Simulation summary

Y2ScInN4 in R-3m, rhombohedral / r2SCAN meta-GGA / CBM effective mass: 0.43 m0
BaZrO2 in R3m, rhombohedral, [0001] axis strained uniaxially by -2% / GGA-PBEsol (remark: doubtful) / DOS within ~0.2 eV of E_F: 0.316 states/eV per atom
WMoN2 in P3m1, trigonal / GGA-PBEsol / DOS within ~0.2 eV of E_F: 0.656 states/eV per atom / Fermi-surface average of v_F: 3.144 10⁵ m/s
Ag5PS4Cl2 in Amm2, +1.6% biaxial strain in the (010) plane / DFT-LDA / CBM effective mass: 0.23 m0
willemite-II Si3N4 in I-43d, +2% uniaxial strain along [001], other dimensions held / GGA-PBE / lowest Γ-point phonon frequency excluding acoustic modes (imaginary reported as negative): 276.0 cm^-1 / one-third of the trace of the high-frequency dielectric tensor: 4.738 / orientationally averaged refractive index in the long-wavelength limit: 2.177 / extraordinary minus ordinary refractive index: 0.009; vs lab value: unstrained Si3N4 (amorphous): electronic permittivity = 3.8; unstrained Si3N4 (phase not stated): refractive index = 2 (at 500 nm)
Sr6SiGeO2 in Pmma, orthorhombic, (001) plane strained biaxially by +2.4% / GGA-PBE / total energy per atom referenced to zero strain: 8.174 meV/atom / half-trace of the in-plane stress tensor (compression negative): 2.024 GPa
W4Mo in Fmmm, orthorhombic, (100) plane strained biaxially by -1% / PET-MAD-S 1.6 (machine-learned potential) / atomic volume: 15.7 Å^3/atom
Sc2InAlO6 in P-6m2, hexagonal, lattice fixed to that of Sc2GaAlO6 / HSE06 hybrid DFT / computed minimum vertical band gap: 4.809 eV
CdCoO2 in P-4m2, tetragonal / GGA-PBE (remark: not the ground state) / lowest Γ-point phonon frequency excluding acoustic modes (imaginary reported as negative): 87.55 cm^-1
Au in Fm-3m, cubic / TPSS / atomic volume: 17.4 Å^3/atom; vs lab value: volume = 16.96 Å³/atom (diffraction)
Yb2RbTlS2Se2 in R3m, rhombohedral, (0001) plane strained biaxially by -2.4% / GGA-PBEsol / half-trace of the in-plane stress tensor (compression negative): -1.728 GPa
LaCuSTe in P2_1/c, monoclinic, +1.5% biaxial strain in (010), no Poisson relaxation / mBJ / directionally averaged hole effective mass (harmonic mean): 0.529 m0
HfZr in P-6m2, hexagonal, (0001) plane strained biaxially by +1% / r2SCAN meta-GGA / atomic volume: 23.2 Å^3/atom
Li2FeCoP2 in P-4m2 / GGA-PBE / E_f: -0.71 eV per atom
Ge4Te3S, isolated sheet, both in-plane lattice constants changed by +1.6% / PBE0@PBE / computed E_g: 2.09 eV
PbSn4Se5 in I4/mmm / GGA-PBEsol / density ρ: 6.696 g/cm3 / average nearest-neighbor distance: 2.965 angstrom / unit-cell parameter a: 4.226 angstrom / c: 29.90 angstrom / average distance from the Se site to its 6 nearest neighbors: 2.989 angstrom